Computed values

LiTiSi (P6₃/mmc, no. 194) | r2SCAN meta-GGA | maximum local moment m_max 0.55 μB | net magnetization 0.00 T | absolute DOS spin polarization at EF 0.00 % | ferromagnetic stabilization energy relative to the lowest competing magnetic order -21 meV per magnetic atom
Ce6TaN8 (Fm-3m) | r2SCAN meta-GGA | maximum local moment m_max 0.59 μB | net magnetization 0.20 T | absolute DOS spin polarization at EF 74 % | ferromagnetic stabilization energy relative to the lowest competing magnetic order 8 meV per magnetic atom
CuMg24Zn4V3O32 (Immm) | r2SCAN+U (remark: the magnetic order is undecided) | maximum local moment m_max 2.21 μB | net magnetization 0.04 T | ferromagnetic stabilization energy relative to the lowest competing magnetic order -38 meV per magnetic atom
Mn₂Ni₂RhBi₄ (P4₂/m, no. 84) | r2SCAN meta-GGA | maximum local moment m_max 3.95 μB | net magnetization 0.53 T | absolute DOS spin polarization at EF 14 % | ferromagnetic stabilization energy relative to the lowest competing magnetic order 14 meV per magnetic atom
AuGe₇V₁₆O₄₈ (P1, no. 1) | r2SCAN+U (remark: the magnetic order is undecided) | maximum local moment m_max 0.81 μB | net magnetization 0.02 T | ferromagnetic stabilization energy relative to the lowest competing magnetic order -1 meV per magnetic atom
TaMoO₄ (I4₁md, no. 109) | r2SCAN meta-GGA | maximum local moment m_max 1.53 μB | net magnetization 0.00 T | ferromagnetic stabilization energy relative to the lowest competing magnetic order -45 meV per magnetic atom
AlTiO₃ (Cc, no. 9) | r2SCAN+U | maximum local moment m_max 0.70 μB | net magnetization 0.24 T | ferromagnetic stabilization energy relative to the lowest competing magnetic order 2 meV per magnetic atom
TaVO₄ (P2₁2₁2, no. 18) | r2SCAN+rVV10 | maximum local moment m_max 1.48 μB | net magnetization 0.00 T | ferromagnetic stabilization energy relative to the lowest competing magnetic order -1 meV per magnetic atom
EuPb₂Bi (P4/mmm, no. 123) | r2SCAN+rVV10 | maximum local moment m_max 6.88 μB | net magnetization 0.00 T | absolute DOS spin polarization at EF 0.00 % | ferromagnetic stabilization energy relative to the lowest competing magnetic order -25 meV per magnetic atom
YMnFeO4 (Pnma) | r2SCAN meta-GGA | maximum local moment m_max 4.05 μB | net magnetization 0.00 T | ferromagnetic stabilization energy relative to the lowest competing magnetic order -168 meV per magnetic atom
CrB-type LaGa | r2SCAN meta-GGA | maximum local moment m_max 0.03 μB | net magnetization 0.02 T | absolute DOS spin polarization at EF 42 %
Mn₃Os₂Ir₄ (I4/mmm, no. 139) | r2SCAN meta-GGA | maximum local moment m_max 3.48 μB | net magnetization 0.00 T | absolute DOS spin polarization at EF 0.00 % | ferromagnetic stabilization energy relative to the lowest competing magnetic order -350 meV per magnetic atom
Ca₃CoAs₄O₁₄ (C2, no. 5) | r2SCAN+U (remark: the magnetic order is undecided) | maximum local moment m_max 2.65 μB | net magnetization 0.12 T | ferromagnetic stabilization energy relative to the lowest competing magnetic order 0.0 meV per magnetic atom
Bi₂₃RuO₃₇ (P1, no. 1) | r2SCAN meta-GGA | maximum local moment m_max 1.39 μB | net magnetization 0.00 T | ferromagnetic stabilization energy relative to the lowest competing magnetic order -3 meV per magnetic atom
FeIrTa₂O₈ (Cmm2, no. 35) | r2SCAN+U (remark: the magnetic order is undecided) | maximum local moment m_max 3.96 μB | net magnetization 0.09 T | absolute DOS spin polarization at EF 96 % | ferromagnetic stabilization energy relative to the lowest competing magnetic order -53 meV per magnetic atom
CeBiOS₂ (P4/nmm, no. 129) | r2SCAN+rVV10 (remark: the magnetic order is undecided) | maximum local moment m_max 0.75 μB | net magnetization 0.09 T | absolute DOS spin polarization at EF 79 % | ferromagnetic stabilization energy relative to the lowest competing magnetic order 2 meV per magnetic atom
Ca₄Ni₁₁FeO₁₆ (P-1, no. 2) | r2SCAN+U | maximum local moment m_max 3.44 μB | net magnetization 0.21 T | ferromagnetic stabilization energy relative to the lowest competing magnetic order -50 meV per magnetic atom
Tl₄Nb₄O₁₃ (F-43m, no. 216) | r2SCAN meta-GGA | maximum local moment m_max 0.57 μB | net magnetization 0.08 T | absolute DOS spin polarization at EF 8 %
Mn₅Ge₃ (P6₃/mcm, no. 193) | r2SCAN meta-GGA | maximum local moment m_max 3.45 μB | net magnetization 1.60 T | absolute DOS spin polarization at EF 8 % | ferromagnetic stabilization energy relative to the lowest competing magnetic order 14 meV per magnetic atom [lab value: ordered moment 2.6 μB (hexagonal D8_8 Mn5Si3-type, for Mn, magnetometry), saturation magnetisation 1.343 T (bulk material)]
Hf₆Zn₆N (Fd-3m, no. 227) | r2SCAN meta-GGA (remark: the magnetic order is undecided) | maximum local moment m_max 0.07 μB | net magnetization 0.07 T | absolute DOS spin polarization at EF 22 % | ferromagnetic stabilization energy relative to the lowest competing magnetic order 2 meV per magnetic atom
K₃WO₅ (Pnma, no. 62) | r2SCAN+U | maximum local moment m_max 0.88 μB | net magnetization 0.00 T | ferromagnetic stabilization energy relative to the lowest competing magnetic order -76 meV per magnetic atom
Ag₇V₈O₂₄ (C2, no. 5) | r2SCAN meta-GGA (remark: the magnetic order is undecided) | maximum local moment m_max 0.12 μB | net magnetization 0.02 T | absolute DOS spin polarization at EF 87 % | ferromagnetic stabilization energy relative to the lowest competing magnetic order 3 meV per magnetic atom
GdTi₄C₂O₄ (P2/c, no. 13) | r2SCAN meta-GGA (remark: the magnetic order is undecided) | maximum local moment m_max 6.80 μB | net magnetization 0.00 T | absolute DOS spin polarization at EF 0.00 % | ferromagnetic stabilization energy relative to the lowest competing magnetic order -2 meV per magnetic atom
Ni₇Rh₂O₁₀ (P-1, no. 2) | r2SCAN+U | maximum local moment m_max 1.67 μB | net magnetization 0.13 T | ferromagnetic stabilization energy relative to the lowest competing magnetic order -70 meV per magnetic atom
CoCd₃ (I4/mmm, no. 139) | r2SCAN+rVV10 | maximum local moment m_max 1.86 μB | net magnetization 0.00 T | absolute DOS spin polarization at EF 0.00 % | ferromagnetic stabilization energy relative to the lowest competing magnetic order -5 meV per magnetic atom
NaCo3Se3 (P63/m) | r2SCAN meta-GGA | maximum local moment m_max 1.98 μB | net magnetization 0.00 T | ferromagnetic stabilization energy relative to the lowest competing magnetic order -61 meV per magnetic atom
Ti₁₆Ru₁₅Sb (R3m, no. 160) | r2SCAN meta-GGA | maximum local moment m_max 1.21 μB | ferromagnetic stabilization energy relative to the lowest competing magnetic order -16 meV per magnetic atom
GdIn₇Se₂₀ (P2₁, no. 4) | r2SCAN+rVV10 (remark: the magnetic order is undecided) | maximum local moment m_max 6.98 μB | net magnetization 0.10 T | ferromagnetic stabilization energy relative to the lowest competing magnetic order 0.0 meV per magnetic atom
Ba15GdMnSc15O40 (P1) | r2SCAN meta-GGA (remark: the magnetic order is undecided) | maximum local moment m_max 6.85 μB | net magnetization 0.02 T | ferromagnetic stabilization energy relative to the lowest competing magnetic order -1 meV per magnetic atom
Ca₈Ge₁₅MoO₄₀ (Pm, no. 6) | r2SCANh (remark: the magnetic order is undecided) | maximum local moment m_max 0.96 μB | net magnetization 0.03 T
K₂NaCrF₆ (Fm-3m, no. 225) | r2SCAN+U (remark: the magnetic order is undecided) | maximum local moment m_max 2.40 μB | net magnetization 0.25 T | ferromagnetic stabilization energy relative to the lowest competing magnetic order 0.0 meV per magnetic atom
5H-barium iridium trioxide | r2SCAN meta-GGA | maximum local moment m_max 0.62 μB | net magnetization 0.17 T | absolute DOS spin polarization at EF 81 % | ferromagnetic stabilization energy relative to the lowest competing magnetic order 5 meV per magnetic atom [lab value: BaIrO3 (9-layer polytype, C2/m): saturation moment per atom 0.006 μB (5 K, magnetisation)]